Task: estimate the DFT-PBEsol result for monoclinic TaMo₅ (C2/m, no. 12).
Answer: lowest optical phonon frequency at Γ (imaginary shown as negative) 155.4 cm^-1, electron-phonon coupling constant λ 0.304 and mean free path of electrons at 300 K 15.76 nm

Q: What does DFT (r2SCAN) give for cubic TiIrZnAl (F4̄3m, no. 216) (ε_[111] = -3%, uniaxial)?
A: The E(ε) − E(0) is 13.73 meV atom⁻¹ and the σ (uniaxial, tension positive) is -10.45 GPa.

Task: estimate the DFT (r2SCAN) result for trigonal Ti₂CB (P3̄m1, no. 164).
Answer: phonon-limited basal-plane resistivity at 300 K 10.74 μΩ cm, 300 K lattice-scattering resistivity along c 30.51 μΩ cm, electron-phonon coupling constant λ 0.312 and mean free path of electrons at 300 K 10.89 nm

Task: estimate the DD-RSH-CAM result for trigonal Cd₃ZnS₂Se₂ (P3m1, no. 156).
Answer: calculated direct band gap 2.287 eV

Task: estimate the DFT (r2SCAN) result for Y2La2O (P4/mmm).
Answer: V/N 26.1 Å3/atom

Task: estimate the r2SCAN+SOC result for trigonal Pd₉Mg₂Zn (P3̄m1, no. 164).
Answer: density of states within about 0.4 eV of the Fermi energy 0.799 states/eV per atom and mixing enthalpy with respect to Pm3̄m Pd₃Zn and Pm3̄m Pd₃Mg 1.760 meV atom⁻¹

Q: What does DFT-PBEsol give for Hf2N2Se (P-3m1)?
A: The static εr is 23.6.

Q: What does MS0 give for tetragonal Mg₂Sc₃Ag (P4/mmm, no. 123)?
A: The density of states within about 0.2 eV of the Fermi energy is 0.817 states/eV per atom.

Q: What does OFR2 give for Hf2V3Rh (R-3m)?
A: The formation energy per atom is -0.37 eV per atom.

Q: What does DFT (LDA) give for monoclinic Ca₂Al₃InO₈ (Pm, no. 6)?
A: The V/N is 10.9 Å3/atom.

Task: estimate the HISS result for rhombohedral YZnPO (R3̄m, no. 166) ([11̄00], [112̄0] shear strain component = +6.75%).
Answer: calculated energy band gap 1.76 eV

Task: estimate the hybrid DFT (HSE06) result for orthorhombic NiSi (Immm, no. 71) (remark: doubtful: it relaxed to a cell whose proportions differ from the given one's by over 8%; without LO-TO splitting).
Answer: highest Γ-point phonon frequency 489 cm^-1
As measured, NiSi (Pnma) has a highest zone-centre phonon of 398 cm⁻¹ (film, Raman scattering at room temperature).

Task: estimate the DFT (r2SCAN) result for rhombohedral MgZnSSe (R3m, no. 160) (under biaxial strain of +3% in the (101̄0) plane, other dimensions fixed).
Answer: average nearest-neighbor distance 2.459 angstrom, minimum first-shell coordination distance d_min of Se 2.488 angstrom and largest Se–ligand distance in the first coordination shell 2.655 angstrom

Q: What does GAM give for orthorhombic ZrGeO₄ (Cmmm, no. 65) ((001) in-plane biaxial strain of +1.5%)?
A: The E(ε) − E(0) is 4.232 meV atom⁻¹ and the mean biaxial stress (tension positive) is 4.376 GPa.

Q: What does PET-OMAD-S (machine-learned potential) give for trigonal CaAg₂Se₂ (P3̄m1, no. 164)?
A: The elastic modulus C44 is 21.42 GPa, the polycrystalline Poisson's ratio ν (Hill average) is 0.336, the aggregate compressional wave velocity VP is 3.696 km/s, the transverse sound velocity vt of the polycrystalline aggregate is 1.839 km/s and the θD from the mean sound velocity is 218.6 K.

Q: What does PET-OMAD-S (machine-learned potential) give for anosovite-type Ta₃N₅ ((010) in-plane biaxial strain of +1.5%)?
A: The lattice thermal conductivity (κxx + κyy + κzz)/3 at 300 K is 9.895 W/mK and the average κL at 300 K (isotopically pure) is 9.896 W/mK.